Simulation summary

formula & symmetry & system & expt. & theory & result \\
\hline
Ni2B & I4/mcm & at 4.5 GPa & - & r2SCAN meta-GGA & lowest zone-centre optic mode frequency (negative when imaginary) 167.0 cm^-1 \\
Ga3Al3TeSe2S3 & P31m & +1% (0001) biaxial strain & - & HSE06+D3(BJ) & lowest zone-centre optic mode frequency (negative when imaginary) 67.50 cm^-1 \\
CaMg2Bi2 & P-3m1 & -0.75% (0001) biaxial strain & unstrained CaMg2Bi2 (P-3m1): thermal conductivity 2.91 W/(m K) (polycrystal, 295 K, less the electrons' part, measured total less Wiedemann-Franz electronic part); unstrained CaMg2Bi2 (P-3m1): thermal conductivity 2.9 W/(m K) (polycrystal, 302 K, less the electrons' part) & DFT (PBEsol) & lowest zone-centre optic mode frequency (negative when imaginary) 56.59 cm^-1; mean κ_lat (T = 300 K) 4.169 W/mK; κL perpendicular to c at 300 K 4.025 W/mK; c-axis component of the lattice thermal conductivity tensor at 300 K 4.457 W/mK; mean κ_lat of the monoisotopic crystal at T = 300 K 4.187 W/mK \\
LiLa2AuO2Se2 & P-4m2 & +1.6% (001) biaxial strain & - & DFT (PBEsol) & lowest zone-centre optic mode frequency (negative when imaginary) 32.64 cm^-1 \\